{"compound": "Hf2N2S", "space_group": "P-3m1", "method": "r²SCAN", "volume [Å³ per atom]": 14}
{"compound": "cubic Mo₃PdN", "space_group": "Pm3̄m, cubic", "method": "r²SCAN", "volume [Å³ per atom]": 14}
{"compound": "orthorhombic V₅Mo₅Si₆", "space_group": "Amm2, orthorhombic", "method": "r²SCAN", "volume [Å³ per atom]": 14}
{"compound": "Cu3ZnNi4O12", "space_group": "Im-3", "method": "r2SCAN+U", "volume [Å³ per atom]": 9}
{"compound": "cubic LaMgAgIn", "space_group": "F4̄3m, cubic", "method": "r²SCAN", "volume [Å³ per atom]": 25}
{"compound": "orthorhombic Fe₂NiPt₆", "space_group": "Fmmm, orthorhombic", "method": "r²SCAN", "volume [Å³ per atom]": 14}
{"compound": "tetragonal Cs₃PtO₄", "space_group": "I4/mmm, tetragonal", "method": "r²SCAN", "volume [Å³ per atom]": 23}
{"compound": "monoclinic AuAmBr₆", "space_group": "C2/m, monoclinic", "method": "r2SCAN+rVV10", "volume [Å³ per atom]": 32}
{"compound": "monoclinic Eu₂Pt₂In", "space_group": "C2/c, monoclinic", "method": "r²SCAN", "volume [Å³ per atom]": 24}
{"compound": "triclinic C₁₆H₈Cl₂N₂O₂S₂", "space_group": "P1̄, triclinic", "method": "r2SCAN+rVV10", "volume [Å³ per atom]": 11, "experimental value": "volume 11.49 Å³/atom (93 K, diffraction)"}
{"compound": "CoO2", "space_group": "C2/m", "method": "r2SCAN+U+rVV10", "volume [Å³ per atom]": 10, "experimental value": "CoO2 (Cm): volume 10.12 Å³/atom (diffraction)"}
{"compound": "cubic Ca₃Rh₄Sn₁₃", "space_group": "Pm3̄n, cubic", "method": "r²SCAN", "volume [Å³ per atom]": 23}
{"compound": "monoclinic NaLu(SeO₄)₂", "space_group": "C2/m, monoclinic", "method": "r²SCAN", "volume [Å³ per atom]": 15}
{"compound": "hexagonal Y₃PdIn₃Ge₂", "space_group": "P6̄2m, hexagonal", "method": "r²SCAN", "volume [Å³ per atom]": 22}
{"compound": "monoclinic Ca₂Si₅N₈", "space_group": "P2₁, monoclinic", "method": "r²SCAN", "volume [Å³ per atom]": 12}
{"compound": "monoclinic Pd₅Pt₂Cu₅", "space_group": "C2/m, monoclinic", "method": "r²SCAN", "volume [Å³ per atom]": 14}
{"compound": "triclinic TiV₃Sb₂(PO₄)₆", "space_group": "P1, triclinic", "method": "r2SCAN+U", "volume [Å³ per atom]": 13}
{"compound": "Ag7In2Sn2", "space_group": "C2/m", "method": "r²SCAN", "volume [Å³ per atom]": 21}
{"compound": "monoclinic Ac(OH)Br₂", "space_group": "P2₁/m, monoclinic", "method": "r2SCAN+rVV10", "volume [Å³ per atom]": 22}
{"compound": "tetragonal ordered Ta₀.₆₂₅Nb₀.₃₇₅", "space_group": "P4/mmm, tetragonal", "method": "r²SCAN", "volume [Å³ per atom]": 18}
{"compound": "monoclinic KPuGeS₃", "space_group": "P2₁/m, monoclinic", "method": "r2SCAN+rVV10", "volume [Å³ per atom]": 27}
{"compound": "Ba5Sb", "space_group": "C2/m", "method": "r²SCAN", "volume [Å³ per atom]": 58}
{"compound": "orthorhombic AgVO₃·H₂O", "space_group": "Pnma, orthorhombic", "method": "r2SCAN+rVV10", "volume [Å³ per atom]": 12, "experimental value": "volume 12.87 Å³/atom (diffraction)"}
{"compound": "Sc3BiP2", "space_group": "P63/mmc", "method": "r²SCAN", "volume [Å³ per atom]": 21}
{"compound": "triclinic KMnTiS₃", "space_group": "P1̄, triclinic", "method": "r²SCAN", "volume [Å³ per atom]": 22}
{"compound": "Pu2Rh3P", "space_group": "R-3m", "method": "r²SCAN", "volume [Å³ per atom]": 17}
{"compound": "monoclinic C₁₃H₂₁NO₄S", "space_group": "C2, monoclinic", "method": "r2SCAN+rVV10", "volume [Å³ per atom]": 8}
{"compound": "tetragonal Rb₄Mg₃H₁₀", "space_group": "I4/mmm, tetragonal", "method": "r²SCAN", "volume [Å³ per atom]": 15}
{"compound": "hexagonal Mg₁₄ZrZn", "space_group": "P6̄m2, hexagonal", "method": "r²SCAN", "volume [Å³ per atom]": 22}
{"compound": "orthorhombic Ca₄Ag₃Au", "space_group": "Pmm2, orthorhombic", "method": "r²SCAN", "volume [Å³ per atom]": 26}
{"compound": "hexagonal YPt₂In₃", "space_group": "P6/mmm, hexagonal", "method": "r²SCAN", "volume [Å³ per atom]": 21}
{"compound": "Sc2AlN", "space_group": "C2/c", "method": "r²SCAN", "volume [Å³ per atom]": 16}